Calculated properties

[r2SCAN] InAgTe2 (P-421m), +3% biaxial strain in the (100) plane: volume = 29.8 Å³ per atom [observed: unstrained InAgTe2 (I-42d): volume = 33.02 Å³/atom (diffraction)]
[PBE] orthorhombic zirconium tungsten ruthenium silicide (Zr₃WRu₂Si₃) (Amm2): volume = 16.3 Å³ per atom